Calculated properties

DFT-PBE predicts that wurtzite indium monophosphide (P6_3mc) has a volume of 26.3 Å³/atom. Measurements on InP (F-43m) find a volume of 25.41 Å³/atom (diffraction).

MS2 predicts that Bi2AgS3Br (P2_1/m) (uniaxial [100] strain of -1.2%) has a mean electron mass of 0.32 m_e.

r²SCAN+rVV10 predicts that rock-salt HfN (Fm-3m) (remark: doubtful: it includes the strain energy of another functional's geometry) has an energy of formation of -2.06 eV/atom. Experiment gives HfN (Fm-3m) a formation enthalpy of -374 kJ/mol (298 K).

SevenNet-0 (machine-learned potential) predicts that α-calcium orthosilicate (P-3m1) has an energy of formation of -2.98 eV/atom. Experimentally, Ca2SiO4 (orthorhombic) has a formation enthalpy of -2318 kJ/mol.